Calculated properties

[HSE06@PBE] La8N4S3Se3 (space group Pm), -0.75% biaxial strain in the (001) plane: theoretical E_gap = 1.87 eV
[DFT-LDA] CuPt-ordered InGaP₂, (0001) biaxial strain, ε = -2%: theoretical E_gap = 0.68 eV; vs measured: unstrained Ga0.5In0.5P (CuPt-ordered, R3m): band gap 1.85 eV (298 K, ordered alloy, smallest gap observed)
[r2SCAN meta-GGA] K₂PbSnF₆ (space group P4/mmm, No. 123): theoretical E_gap = 2.30 eV
[r²SCANh] berlinite (AlPO4) (space group P3121): theoretical E_gap = 7.27 eV; vs measured: AlPO4 (phase not stated): optical gap 8.1 eV
[TPSS] In₃GaSbAs₃ (space group Pmm2, No. 25): theoretical E_gap = 0.00 eV
[HSEsol] Ca₂HfZrO₆ (space group Fm3̄m, No. 225): theoretical E_gap = 5.01 eV
[WC] L10 NiPd (space group P4/mmm): theoretical E_gap = 0.00 eV
[WC] manganite (HMnO₂), under 4 GPa: theoretical E_gap = 0.66 eV
[B3LYP] cubic K₂SiF₆ (space group Fm3̄m, No. 225), (001) biaxial strain, ε = +3%: theoretical E_gap = 9.35 eV; vs measured: unstrained K2SiF6 (Fm-3m): optical gap 9.6 eV (powder, 7.3 K, exciton peak in synchrotron VUV luminescence excitation spectrum)
[HSE06@PBE] SnGeSi₁₄ (space group P4̄2m, No. 111), (001)-plane biaxial strain: +1.6%, cell clamped out of plane: theoretical E_gap = 0.86 eV
[PBE0] Pb₂TiSnO₆ (space group Amm2, No. 38): theoretical E_gap = 4.13 eV
[HSE06 hybrid DFT] ScBiTa2O4S4, sheet: theoretical E_gap = 2.76 eV